DFT results

With WC, we obtain for Ag<sub>2</sub>Au<sub>3</sub> in C2/m, monoclinic (pressurized to 2 GPa) a density of states within about 0.2 eV of the Fermi level of 0.254 states/eV per atom.

Calculations on CdLaMgSc in F-43m, cubic with HSE03 yield a density of states within about 0.2 eV of the Fermi level of 0.954 states/eV per atom and a mean Fermi velocity of 2.976 10⁵ m/s.

Calculations on B2 VRu in Pm-3m (+3% biaxial strain in the (110) plane) with r2SCAN+D3(BJ)-ATM yield a density of states within about 0.2 eV of the Fermi level of 1.651 states/eV per atom, a mean Fermi velocity of 2.971 10⁵ m/s, an energy relative to the unstrained cell of 27.33 meV/atom and a mean in-plane stress, positive in tension of 10.14 GPa.

With DFT-LDA, we obtain for V3MoSi2 in Fmm2 (on the lattice of Ta3MoSi2) a density of states within about 0.2 eV of the Fermi level of 1.241 states/eV per atom.

Calculations on ordered W<sub>0.75</sub>Mo<sub>0.25</sub>C in Cmm2, orthorhombic with revTPSS yield a density of states within about 0.2 eV of the Fermi level of 0.169 states/eV per atom.

Calculations on AlNb2SiGe in Imm2, No. 44 with r2SCAN meta-GGA yield a density of states within about 0.2 eV of the Fermi level of 0.436 states/eV per atom.

With HSEsol+SOC, we obtain for BaCaMg in P4/nmm, tetragonal a density of states within about 0.2 eV of the Fermi level of 0.872 states/eV per atom.

Calculations on AgRuVZn in F-43m, cubic (using the VRuRhZn cell parameters) with HSEsol yield a density of states within about 0.2 eV of the Fermi level of 0.226 states/eV per atom, a spin polarisation near the Fermi level of -2.60 % and a largest spin moment on one atom of 1.700 μB.

Calculations on BaRhIrGa2 in I-4m2 with DFT (PBEsol) yield a density of states within about 0.2 eV of the Fermi level of 0.318 states/eV per atom, a shear modulus (Hill average) of 42.20 GPa, a Young's modulus (Hill average) of 106.9 GPa, an elastic constant C11 of 157.3 GPa, an elastic constant C12 of 59.83 GPa and an elastic constant C13 of 49.57 GPa.

Calculations on Fe<sub>5</sub>Pt in Cmmm, orthorhombic with DFT (PBEsol) yield a density of states within about 0.2 eV of the Fermi level of 0.695 states/eV per atom, a spin polarisation near the Fermi level of -32.70 %, a shear modulus (Hill average) of 90.87 GPa, a Young's modulus (Hill average) of 237.8 GPa, a largest spin moment on one atom of 2.689 μB and a Poisson's ratio (Hill average) of 0.309.

With WC, we obtain for Be<sub>5</sub>Ti in P6/mmm, hexagonal a density of states within about 0.2 eV of the Fermi level of 0.327 states/eV per atom.

Calculations on Au<sub>2</sub>Ga<sub>2</sub>ScY in P-3m1, trigonal with r2SCAN meta-GGA yield a density of states within about 0.2 eV of the Fermi level of 0.345 states/eV per atom, a Drude plasma energy (mean over directions) of 4.300 eV, a Drude plasma energy (in the basal plane) of 4.391 eV, a Drude plasma energy (along c) of 4.111 eV, a resistivity times mean free path, ρλ (mean over directions) of 18.29 10⁻¹⁶ Ω m² and a resistivity times mean free path, ρλ (in the basal plane) of 19.09 10⁻¹⁶ Ω m².

With rMS-RPBEl, we obtain for CCr<sub>2</sub>Ga<sub>2</sub>Y in P4/mmm, tetragonal a density of states within about 0.2 eV of the Fermi level of 0.338 states/eV per atom, a spin polarisation near the Fermi level of -10.96 % and a largest spin moment on one atom of 1.771 μB.

When Ba2Cu2CoO2S2 (I4/mmm) is measured, the ordered moment is 4.45 μB (for Co, powder neutron diffraction). Calculations on Ba2Cu2CoO2S2 in I4/mmm with DFT-LDA yield a density of states within about 0.2 eV of the Fermi level of 0.428 states/eV per atom, a spin polarisation near the Fermi level of -53.55 % and a largest spin moment on one atom of 1.652 μB.

Calculations on AlCuNi in Amm2, orthorhombic (using the NiCuGa cell parameters) with DFT (PBEsol) yield a density of states within about 0.2 eV of the Fermi level of 0.368 states/eV per atom.

With optB88-vdW, we obtain for HfZrSn2As2 in P4mm a density of states within about 0.2 eV of the Fermi level of 0.481 states/eV per atom.